Computed values

Q: What does HSE06 hybrid DFT give for Cd4SSeTe2 (space group Pm, no. 6) (at 2 gigapascals)?
A: The calculated band gap is 1.1 eV.

Q: What does DFT-LDA give for CuP2SbSe6 (space group C2)?
A: The mean electron effective mass is 0.20 electron masses.

Task: estimate the DFT (PBEsol) result for CrO2 (chromium dioxide) (space group P42/mnm, no. 136) (lattice fixed to that of MoO2).
Answer: mean distance to the nearest neighbour 2.016 Å and mean distance from the Cr site to its 6 nearest neighbours 2.016 Å

Q: What does DFT (PBE) give for InN (indium nitride)?
A: The lowest optical phonon at the zone centre (negative if imaginary) is 84.21 cm⁻¹.

Task: estimate the r2SCAN meta-GGA result for Mg2CdZn2Te5 (space group Imm2, no. 44) (biaxial ε∥ = +1.5%, (010) plane).
Answer: energy relative to the unstrained cell 3.423 meV/atom and mean in-plane stress, positive in tension 1.136 GPa

Task: estimate the DFT-LDA result for ZnGa2SiO6 (space group I4/m, no. 87).
Answer: formation energy -1.9 eV per atom

Task: estimate the revPBE+D3(BJ) result for rhombohedral Sb (space group R-3m) (-1% biaxial strain in the (0001) plane).
Answer: energy relative to the unstrained cell 1.933 meV/atom and mean in-plane stress, positive in tension -0.779 GPa

Task: estimate the DFT-LDA result for TiWO5 (space group Amm2, no. 38).
Answer: volume 13 Å³ per atom

Q: What does optB88-vdW give for LaYGa2O6 (space group I-42m, no. 121)?
A: The calculated smallest direct gap is 3.726 eV.

Task: estimate the MS2 result for CsLuC2O6 (space group C2/c, no. 15).
Answer: volume 15 Å³ per atom

Task: estimate the SevenNet-0 (machine-learned potential) result for MnFePtPd (space group Pmmm, no. 47) (at 5 gigapascals).
Answer: volume 13 Å³ per atom

Q: What does r2SCAN meta-GGA give for In3GaSe4 (space group Cmmm, no. 65) ([001] axis strained uniaxially by +3%)?
A: The density of states within about 0.2 eV of the Fermi level is 0.356 states/eV per atom and the uniaxial stress, positive in tension is 1.227 GPa.

Task: estimate the PBE+D3 result for a 2D sheet of SrBi2O4.
Answer: hole mass (harmonic mean over directions) 2.548 m_e

Task: estimate the SevenNet-0 (machine-learned potential) result for SiC (silicon carbide) (space group Cm, no. 8).
Answer: volume 11 Å³ per atom
In experiments on SiC (R3m), the volume is 10.35 Å³/atom (diffraction).

Task: estimate the AM05 result for KYTi2O6 (space group I-42m, no. 121) (lattice fixed to that of KYSn2O6).
Answer: calculated band gap 1.8 eV

Q: What does DFT-LDA give for Ba2ZrPbO6 (space group P4/mmm, no. 123)?
A: The lowest optical phonon at the zone centre (negative if imaginary) is -33.77 cm⁻¹, the mean electronic relative permittivity is 5.232 and the long-wavelength refractive index (mean over directions) is 2.287.

Task: estimate the rev-vdW-DF2 result for InS (space group C2/m) (-1% biaxial strain in the (001) plane).
Answer: hole mass (harmonic mean over directions) 0.320 m_e

Q: What does DFT (PBE) give for Sr2CoIn3 (space group P63/mmc, no. 194)?
A: The lattice constant a is 6.241 Å and the lattice constant c is 9.308 Å.

Task: estimate the r2SCAN meta-GGA result for Pb3ZrTi2O9 (space group Pmm2) (-1% biaxial strain in the (001) plane).
Answer: calculated smallest direct gap 2.674 eV

Task: estimate the HSE06 hybrid DFT result for β-gallium selenide.
Answer: calculated band gap 1.7 eV
As measured, it has a band gap of 2.01 eV (295 K, photoluminescence peak).

Q: What does vdW-DF2 give for monoclinic GaAlO3 (space group C2/m)?
A: The calculated band gap is 3.5 eV.
In the lab, GaAlO3 (alloy, R-3c) shows a band gap of 6.45 eV (film, XPS energy-loss onset).

Q: What does DFT (PBEsol) give for ZnCdV2O7 (space group C2, no. 5) (C2 configuration, 33% heteroatomic pairs)?
A: The energy relative to the C2 order with 100% unlike pairs is 11.58 meV/atom.

Task: estimate the DFT (PBE) result for Cs2Li2TeSe3 (space group P3m1, no. 156) (at 0.5 gigapascals) (remark: doubtful).
Answer: hole mass (harmonic mean over directions) 1.319 m_e

Task: estimate the DFT (PBEsol) result for vacancy-ordered double perovskite rubidium hexabromostannate (biaxial ε∥ = -0.75%, (001) plane).
Answer: volume 33 Å³ per atom

Q: What does MACE-MPA-0 (machine-learned potential) give for Zr2AlC MAX phase ((0001) biaxial strain, ε∥ = -3%, ε⊥ = 0)?
A: The energy relative to the unstrained cell is 30.66 meV/atom and the mean in-plane stress, positive in tension is -9.884 GPa.

Task: estimate the DFT (PBEsol) result for FeCo2Ni (space group P4/mmm, no. 123) (biaxial ε∥ = +3.6%, (001) plane).
Answer: strain normal to the (001) plane -4.491 %

Task: estimate the DFT (PBE) result for Mg4ZnS5 (space group I4/m, no. 87).
Answer: shear modulus (Hill average) 49.81 GPa, Young's modulus (Hill average) 122.8 GPa, elastic constant C11 139.1 GPa, elastic constant C12 45.10 GPa and elastic constant C13 45.67 GPa

Task: estimate the DFT (PBE) result for ZrSiO4 (space group F-43m) (on the lattice of TiSiO4).
Answer: calculated band gap 5.3 eV
In the lab, unstrained ZrSiO4 (I41/amd) shows a band gap of 7.1 eV (estimate from synchrotron-excited luminescence spectra).

Task: estimate the DFT (PBE) result for Cd3Hg2S3Se2 (space group R3m, no. 160) (biaxial ε∥ = -1.5%, (0001) plane) (remark: without LO-TO splitting).
Answer: highest zone-center phonon frequency 273 cm⁻¹

Task: estimate the HSE06 hybrid DFT result for Sr2HfZrO6 (space group I4/m) (-3% biaxial strain in the (110) plane).
Answer: calculated smallest direct gap 5.503 eV

Q: What does HSE06 hybrid DFT give for a 2D sheet of CrSe2 (chromium diselenide)?
A: The largest spin moment on one atom is 3.051 μB.

Q: What does PBEsol+D3(BJ)-ATM give for Al2PAs (space group P3m1) (+3.6% shear strain between [0001] and [1-100]) (remark: doubtful)?
A: The mean electron effective mass is 0.35 electron masses.